[PBE] MnFeNi2 (P4/mmm): elastic tensor component C12 = 46.39 GPa, elastic tensor component C13 = 144.2 GPa, elastic tensor component C33 = 234.1 GPa, elastic tensor component C44 = 107.5 GPa, max. atomic spin moment ms = 3.385 Bohr magnetons, ν (Hill average) = 0.300
[PBEsol] Hf3SeS5, free-standing 2D crystal: average nearest-neighbour interatomic distance = 2.539 Å, out-of-plane distance between the outermost atoms = 3.059 Å, a-axis lattice constant = 6.250 Å, Se–neighbour distance averaged over the 3 closest atoms = 2.661 Å, S–neighbour distance averaged over the 3 closest atoms = 2.525 Å
[PBEsol] NaBiS2 (R-3m): formation energy = -0.77 eV atom⁻¹
[r2SCAN] rhombohedral ordered Ta0.8Nb0.2C (R-3m), B_C (site 2 of 3), 6.67% B substitution: density of electronic states g(E) within roughly 0.4 eV on either side of the Fermi level = 0.322 states/eV per atom
[r2SCAN] NbP2 (C2/m), (100) surface, 7.7 Å film: surface energy γ = 2.27 J/m^2
[r2SCAN+D3(BJ)] monoclinic HfZr2S2Se2Te2 (C2): formation energy referenced to the C2 phases of Hf3S2Se2Te2 and Zr3S2Se2Te2 = 0.707 meV atom⁻¹
[PET-MAD-S 1.6+D3(BJ) (machine-learned potential)] trigonal ZrSn3Se8 (P-3m1): formation energy = -0.69 eV atom⁻¹
[PBEsol] monoclinic CoPdSi2 (P2_1): V/N = 12.2 Å³/atom
[SCAN] zinc-blende AlP (F-43m), (110) surface, 13.5 Å film: E_vac − E_CBM = 4.55 eV
[LDA] monoclinic HfSSe (Cm), free-standing 2D crystal, layer number N = 1: theoretical energy gap = 0.69 eV
[LAK] Zr2InC MAX phase (P63/mmc), B substituting for C, 1 in 8: density of electronic states g(E) within roughly 0.4 eV on either side of the Fermi level = 0.307 states/eV per atom
[PET-OMAD-S (machine-learned potential)] (001) orthorhombic SrAg2Hg surface (Cmcm), t_film = 7.5 Å: surface energy γ = 0.74 J/m^2
[r2SCAN] chalcopyrite AgGaS2, neutral Ag_Ga, 32 atoms per supercell (remark: doubtful: the moment doesn't fit the electron count, so bands are partly filled on this k-mesh): cell spin magnetic moment = 1.135 Bohr magnetons, max. atomic spin moment ms = 0.110 Bohr magnetons
[PBEsol] langasite-type Sr3Ga3Si2TaO14, neutral v_O (next to 1 Ga and 1 Ta), 46 atoms per supercell: mean radial displacement of the defect's first coordination shell (positive outward) = -0.127 Å, greatest distance moved by any host atom = 0.368 Å
[PBEsol] (110) tetragonal TaRe2 surface (I4/mmm), t_film = 6.7 Å: average nearest-neighbour interatomic distance = 2.630 Å, slab thickness d between the centres of the outermost atoms = 4.592 Å, minimum distance between any two atoms = 2.584 Å
[r2SCAN] rhombohedral InAl3AsSb3 (R3m), Hg_In, 1 in every 4 substituted: energy of substitution = 0.82 eV
[PET-OMAD-S (machine-learned potential)] hexagonal MoN (P6_3/mmc): V/N = 9.8 Å³/atom [experiment: MoN (P63mc): volume 10.01 Å³/atom (diffraction)]
[PBEsol] monoclinic Nb3WO8 (C2/m): density of electronic states g(E) within roughly 0.4 eV on either side of the Fermi level = 0.445 states/eV per atom
[r2SCAN] monoclinic Hf2SSe2Te (Pm), neutral v_Se (site 1 of 2), 24 atoms per supercell, pure elements as reference (remark: doubtful: it includes the strain energy of another functional's geometry): defect formation energy = 3.61 eV
[rSCAN] (11-20) trigonal ordered Na0.5Li2.5P surface (P3m1), t_film = 10.8 Å: theoretical direct gap Eg,dir = 1.502 eV
[PBEsol] TiTaC2 (R-3m), B substituting for C, 1 in 14: a-axis lattice constant = 3.105 Å, c-axis lattice parameter = 15.15 Å, average distance from the dopant site to its 6 nearest neighbors = 2.221 Å, change in average atomic volume = 0.655 %
[WC] Zn4Se2STe (Pmm2): electron effective mass m* = 0.10 m0
[PBE] YSc2N3 (P-3m1), (10-10) surface, 11.4 Å film: average nearest-neighbour interatomic distance = 2.150 Å, slab thickness d between the centres of the outermost atoms = 9.872 Å, minimum distance between any two atoms = 1.994 Å
[r2SCAN] TiAgZn3P4 (P-43m): a-axis lattice constant = 5.624 Å
[PBE] C, B substituting for C in a sheet, under +3.2% of biaxial strain in its plane, 1 in 32 (remark: doubtful): cell spin magnetic moment = 0.500 Bohr magnetons, max. atomic spin moment ms = 0.055 Bohr magnetons
[PBE] (111) antifluorite Ir2P surface, t_film = 9.7 Å: surface energy γ = 1.83 J/m^2
[PBEsol] tetragonal HfNbC2 (P4/mmm): V/N = 11.6 Å³/atom
[rev-vdW-DF2] CdCl2-type NiI2, free-standing 2D crystal, layer number N = 1 (remark: not the ground state): net magnetization = 0.67 μB per atom
[PBEsol] Cd4S3Te (R-3m), Ga substituting for Cd (next to 6 S), 1 in 16: energy of substitution = 0.24 eV
[PET-OMat-S (machine-learned potential)] orthorhombic PbSnSSe (Pmm2), Bi_Se, 1 in every 8 substituted: energy of substitution = 1.84 eV
[PBE] WMoCuAl5 (P4/mmm), Ni substituting for Cu, 1 in 4: energy of substitution = 0.12 eV
[PBEsol] trigonal GaAlB2N4 (P3m1), Hg_Ga, 1 in every 4 substituted: a-axis lattice constant = 2.862 Å, c-axis lattice parameter = 9.678 Å, average distance from the dopant site to its 4 nearest neighbors = 2.097 Å, change in average atomic volume = 2.430 %